Calculated properties

formula	space group	case	theory	result	observed
SrNi4Ge2	I4/mcm	-	DFT-PBE	net magnetic moment 0.0 μB/atom	-
Cs2RbAsBr6	Fm-3m	+1% biaxial strain in the (001) plane	DFT-PBEsol	hole mass (harmonic mean over directions) 1.042 m_e; energy relative to the unstrained cell 0.841 meV/atom; mean in-plane stress, positive in tension 0.380 GPa	-
ordered Cd0.5Zn0.5Se	Pmc21	-	HSE06@PBE	calculated band gap 1.6 eV	Cd0.5Zn0.5Se (alloy, F-43m): band gap = 2.1 eV (experimental value quoted from Adachi's 2009 compilation)
ordered Si0.75Ge0.25O2	P4/mmm	-	vdW-DF-C09	calculated band gap 0.7 eV	-